DFT results

Within r²SCAN+rVV10, hexagonal TaB2 is found to have a ΔE_f of -0.7 eV/atom. When TaB2 (P6/mmm) is measured, the formation enthalpy is -209.2 kJ/mol (hexagonal, 298 K).

CdBa (Cmcm, orthorhombic) was studied in r²SCAN+rVV10, where its ΔE_f equals -0.3 eV/atom.

Sr2SeS (R-3m) was studied in r²SCAN+rVV10, where its ΔE_f equals -2.4 eV/atom.

LiNbO3-type ZnTiO3 (R3c) was studied in r²SCAN+U, where its ΔE_f equals -2.6 eV/atom. Experimentally, ZnTiO3 (R-3) has a formation enthalpy of -309.1 kcal/mol (298 K).

Nd3NSe3 (Pnma, orthorhombic) was studied in HSE, where its ΔE_f equals -2.0 eV/atom.

Within HSE, ordered In0.5Al0.5O (R-3m, rhombohedral) is found to have a ΔE_f of -2.2 eV/atom.

BiNa5O5 (C2/m, monoclinic) was studied in r²SCAN, where its ΔE_f equals -1.5 eV/atom.

shandite Sn2Rh3S2 (R-3m, rhombohedral) was studied in r²SCAN+rVV10, where its ΔE_f equals -0.6 eV/atom.

TaCaN2 (R-3m, rhombohedral) was studied in GGA-PBEsol, where its ΔE_f equals -1.4 eV/atom. When it is measured, the formation enthalpy is -643.7 kJ/mol (powder, high-temperature oxide melt drop solution calorimetry).

Within GGA-PBEsol, OsRu3 (P63/mmc, hexagonal) is found to have a ΔE_f of 0.0 eV/atom.

Bi2Sn2La5 (Cmce, orthorhombic) was studied in GGA-PBEsol, where its ΔE_f equals -0.9 eV/atom.

Mg3Na5Sb2O10 (P1, triclinic) was studied in r²SCAN+U, where its ΔE_f equals -2.2 eV/atom.

Within r²SCAN+rVV10, AlZn2NaS4 (Pmn21, orthorhombic) is found to have a ΔE_f of -1.2 eV/atom.

PbGeS2 (Pmc21) was studied in r²SCAN+rVV10, where its ΔE_f equals -0.5 eV/atom.

Within r²SCAN, Cu2CdGeTe2Se2 (C2) is found to have a ΔE_f of -0.3 eV/atom.

Within r²SCAN, Sr6In2N (P-1) is found to have a ΔE_f of -0.5 eV/atom.

Ti3Se2S4 (P3m1, trigonal) was studied in r²SCAN+D4, where its ΔE_f equals -1.4 eV/atom.

Within r²SCAN+rVV10, TlSe-type InGaTe2 (I4/mcm) is found to have a ΔE_f of -0.3 eV/atom.

Within r²SCAN, Sn2Zr5C3 (R-3m, rhombohedral) is found to have a ΔE_f of -0.9 eV/atom.

CdAg2SiTeS3 (Cm, monoclinic) was studied in r²SCAN+rVV10, where its ΔE_f equals -0.4 eV/atom.

SnCdCu2SeS3 (Cm, monoclinic) was studied in HSE06+D3, where its ΔE_f equals -0.5 eV/atom.

Within r²SCAN, IrN2 (P21/c, monoclinic) is found to have a ΔE_f of 0.3 eV/atom.

Within r²SCAN+rVV10, MgHg4Te5 (I-4m2) is found to have a ΔE_f of -0.3 eV/atom.

K2TeOF4 (Cmcm, orthorhombic) was studied in r²SCAN+rVV10, where its ΔE_f equals -2.5 eV/atom.